First-principles data

| Compound | Symmetry | Case | Method | Remark | Result | measured |
|---|---|---|---|---|---|---|
| D03 Fe3Al | - | aluminum-site zirconium, 1/8 substitution | MACE-MPA-0 (machine-learned potential) | - | substitutional energy 1.23 eV | - |
| CoPSe | Pbca | (001) surface, 11.1 Å film | DFT-HSE06 | - | calculated band-gap energy 1.14 eV | - |
| Zr5ScFe4Cu2 | I4/mmm, tetragonal | - | SevenNet-0 (machine-learned potential) | - | compression modulus 136 GPa | - |
| vacancy-ordered double perovskite Cs2TeCl6 | Fm-3m | - | optB88-vdW | - | calculated band-gap energy 2.64 eV | optical gap 2.51 eV (powder, optical absorption edge) |
| Ti5Ni7 | P-3m1, trigonal | (10-10) surface, film 4.1 angstroms in thickness | DFT-PBEsol | - | work function 4.19 eV | - |
| MnRh2Sb | I4/mmm, tetragonal | (100) surface, film 4.1 angstroms in thickness | r2SCAN+rVV10 | - | density of states N(E) averaged over approximately EF ± 0.2 eV 0.583 states/eV per atom; spin polarisation near the Fermi level 11.24 %; maximum local spin moment 4.362 μB | - |
| TaW3S5Se3 | P1, triclinic | neutral selenium-on-sulfur antisite (site 2 of 5), 24-site supercell | HSE06+D3(BJ) | doubtful: the average over energy may be far from the value at the Fermi level itself, and can even change the other way | density of states N(E) averaged over approximately EF ± 0.4 eV 0.127 states/eV per atom | - |
| AlBiSe | P2_1/m, monoclinic | two-dimensional (2D) nanosheet, 1-layer slab | DFT-r2SCAN | - | E_vac − E_CBM 3.04 eV | - |
| SrCuSn2 | Cmcm | (001) surface, 6.8 Å film | DFT-HSE06 | doubtful | density of states N(E) averaged over approximately EF ± 0.2 eV 0.470 states/eV per atom | - |
| TiMoSiC3 | P3m1 | neutral Mo-on-Ti antisite (site 1 of 2), 48-atom cell, from the pure elements | PET-OMat-S (machine-learned potential) | - | energy of formation 1.38 eV | - |
| zinc blende GaSb | - | antimony-site sulfur, 1/16 substitution | DFT (LDA) | doubtful: it includes the strain energy of another functional's geometry | substitutional energy -0.10 eV | - |
| Ti8Al | I4/mmm, tetragonal | (001) surface, film 3.9 angstroms in thickness | DFT-HSE06 | - | density of states N(E) averaged over approximately EF ± 0.2 eV 0.804 states/eV per atom | - |
| HfTi4NbN6 | Pm, monoclinic | titanium-site zirconium (site 4 of 4), 1/8 substitution | OFR2 | - | density of states N(E) averaged over approximately EF ± 0.4 eV 0.398 states/eV per atom | - |
| Co2Pd6Ni | Fmmm, orthorhombic | (001) surface, film 11.4 angstroms in thickness | DFT-r2SCAN | - | γ_surf 1.85 J/m2 | - |
| U3O8 | Cmmm, orthorhombic | (100) surface, film 3.5 angstroms in thickness | DFT-r2SCAN | doubtful: the cell isn't fully relaxed | valence band maximum below the vacuum level 5.09 eV | - |
| RhSn2 | Fm-3m, cubic | (311) surface, film 11.4 angstroms in thickness | DFT-r2SCAN | - | γ_surf 1.09 J/m2 | - |
| FeB-type TiSi | Pnma, orthorhombic | silicon-site magnesium, 12.5% Mg substitution | optB86b-vdW | - | density of states N(E) averaged over approximately EF ± 0.4 eV 0.565 states/eV per atom | - |
| LaTaO4 | Cmc21 | Te substituting for Ta, 1 in 4 | SevenNet-l3i5 (machine-learned potential) | - | substitutional energy 7.33 eV | - |
| Ru3NiAl6 | Amm2, orthorhombic | neutral aluminum monovacancy (site 1 of 6), 30-site supercell | DFT-HSE06 | doubtful: the average over energy may be far from the value at the Fermi level itself, and can even change the other way | density of states N(E) averaged over approximately EF ± 0.4 eV 0.219 states/eV per atom | - |
| Mg2Sc6CO | Fm-3m, cubic | magnesium-site zinc, 1/6 substitution | DFT-r2SCAN | - | a-axis length 9.055 angstrom; average of the 12 shortest interatomic distances from the doping site 3.158 angstrom; ΔV/V (per-atom volumes) -1.423 % | - |
| SrPd2InSi | P4/nmm, tetragonal | neutral native palladium interstitial, 30-site supercell | DFT-PBEsol | - | density of states N(E) averaged over approximately EF ± 0.4 eV 0.500 states/eV per atom | - |
| TiPd8 | I4/mmm, tetragonal | (001) surface, film 3.9 angstroms in thickness | BLYP | doubtful | density of states N(E) averaged over approximately EF ± 0.2 eV 1.052 states/eV per atom | - |
| Hf2Sn2Ge4SO15 | Cm | far pair | DFT-r2SCAN | doubtful: it includes the strain energy of another functional's geometry | pairwise interaction energy ΔE_int (positive = repulsive) -0.627 eV | - |
| Ti2AlC MAX phase | P63/mmc | Sn substituting for Al, 25% Sn | DFT-HSE06 | - | density of states N(E) averaged over approximately EF ± 0.4 eV 0.272 states/eV per atom | - |